Computed values

QSGW with the vertex run on ZrSe3 [P21/m] finished: band gap by QSGW with the vertex = 1.01 eV, least direct gap by QSGW with the vertex = 1.42 eV [lab value: band gap = 1.1 eV (single crystal, 295 K, optical absorption)]
QSGW with the vertex run on BaSe3 [P-421m] finished: band gap by QSGW with the vertex = 2.43 eV, least direct gap by QSGW with the vertex = 2.53 eV [lab value: band gap = 1.6 eV (powder, optical absorption edge), smallest direct gap = 1.7 eV (powder, optical absorption edge)]
QSGW with the vertex run on half-Heusler VRuSb finished: band gap by QSGW with the vertex = 0.43 eV, least direct gap by QSGW with the vertex = 1.22 eV
QSGW with the vertex run on SrBi2O6 [P-31m, trigonal] finished: band gap by QSGW with the vertex = 3.72 eV, least direct gap by QSGW with the vertex = 3.88 eV [lab value: optical gap = 2.0 eV (diffuse reflectance)]